1. GaAlN2 in P3m1, -1.6% biaxial strain in the (10-10) plane: HSE06@PBE computed direct gap Eg,dir 4.009 eV
2. Ca3S2Se in P-6m2: SCAN computed direct gap Eg,dir 3.001 eV
3. InAlN2 in I-42d, +3.6% biaxial strain in the (001) plane, other dimensions held: MS2 computed direct gap Eg,dir 1.131 eV; vs observed: Al0.5In0.5N (alloy, wurtzite, P63mc): optical gap = 2.56 eV (film, sputtered on sapphire, degenerate n-type 10^20-10^21 cm-3, Burstein-Moss shifted)
4. CsTlBr2 in P-3m1: PBE0@PBE computed direct gap Eg,dir 4.899 eV
5. BaSnHf2O6 in P4/mmm: mBJ computed direct gap Eg,dir 3.928 eV
6. GaAl3P3As in Pmm2: LDA computed direct gap Eg,dir 1.456 eV
7. InAl2AsP2 in Cm: HSEsol computed direct gap Eg,dir 2.287 eV
8. Ag2PbGeTe4 in Ama2, -1.6% biaxial strain in the (001) plane: optB88-vdW computed direct gap Eg,dir 0.597 eV
9. Pb2AlTaO6 in P4/mmm: PBEsol computed direct gap Eg,dir 1.414 eV
10. HfZrGe2O8 in I-4, -4.5% biaxial strain in the (001) plane, other dimensions held: PBE computed direct gap Eg,dir 4.766 eV
11. Sn3PtSe8 in P-3m1, +1.6% biaxial strain in the (0001) plane: PBE0 computed direct gap Eg,dir 1.874 eV
12. In2GeSiO7 in Cm: PBE0@PBE computed direct gap Eg,dir 5.032 eV
13. Cu2InAlO4 in P2/m: PBE computed direct gap Eg,dir 1.032 eV
14. InGaN2 in Cm: r2SCAN computed direct gap Eg,dir 0.669 eV; vs observed: In0.5Ga0.5N (alloy, wurtzite, P63mc): band gap = 1.75 eV (film, 295 K, optical absorption)
15. GeHf3O8 in P3: RPBE computed direct gap Eg,dir 4.662 eV
16. KBiHf2O6 in Pmm2, at 7.5 GPa: GLLB-SC computed direct gap Eg,dir 6.439 eV